Computed values

We ran MACE-MPA-0 (machine-learned potential) on CuAgAs2N4 (I-4) and found that its shear modulus (VRH average) is 31.64 GPa, its isotropic Young's modulus in the Voigt–Reuss–Hill (VRH) scheme is 86.62 GPa, its elastic modulus C11 is 156.6 GPa, its elastic modulus C12 is 110.2 GPa, its elastic modulus C13 is 88.25 GPa and its elastic modulus C33 is 124.0 GPa.

When PdPt2Sb2 (R-3m) (-2% [11-20] uniaxial strain) is calculated with r²SCAN, the density of states within about 0.2 eV of the Fermi energy is 0.355 states/eV per atom, the energy relative to the unstrained structure is 1.646 meV atom⁻¹ and the uniaxial tensile stress (negative in compression) is -1.371 GPa.

When Zr3Pt4Sb2As2 (I-42m) is calculated with GGA-PBEsol, the direction-averaged hole mass m_h (harmonic mean) is 0.467 mₑ.

When Ni3Zn2PtCu9 (Cm) is calculated with GGA-PBEsol, the average volume per atom is 12 Å^3/atom.

We ran r²SCAN on YPt2Sb (P6_3/mmc) and found that its average volume per atom is 20 Å^3/atom.

When Na3Cu3P2S8 (P1) is calculated with PBEsol+D3 (remark: doubtful: it includes the strain energy of another functional's geometry), the ΔE_f is -0.7 eV/atom.

We ran TM on TiMoCo3Pt3 (P-4m2) and found that its density of states within about 0.2 eV of the Fermi energy is 0.738 states/eV per atom, its spin polarization P close to the Fermi level is -31.60 % and its largest local spin magnetic moment μ_spin is 1.624 μB.

We ran r2SCAN+D3(BJ) on 1T-TaS2 (+1% [11-20] uniaxial strain) and found that its average volume per atom is 19 Å^3/atom. When unstrained TaS2 (Fmm2) is measured, the volume is 35.06 Å³/atom (diffraction).

When As2O2Se (I4/mmm) is calculated with MACE-MPA-0 (machine-learned potential), the ΔE_f is -0.5 eV/atom.

When A15 Nb3Pt (ε_biax = -3% in the (110) plane) is calculated with r²SCAN, the calculated bandgap is 0.0 eV. As measured, unstrained Nb3Pt (A15, Pm-3n) has a band gap of 0 eV (a metal, no gap).

We ran PET-OMat-S (machine-learned potential) on V11Co (Immm) and found that its lowest q = 0 optical phonon frequency ν_opt (minus sign if imaginary) is 137.9 cm⁻¹.

We ran HSE on Li2HgSnS2Te2 (Ama2) and found that its calculated bandgap is 0.2 eV.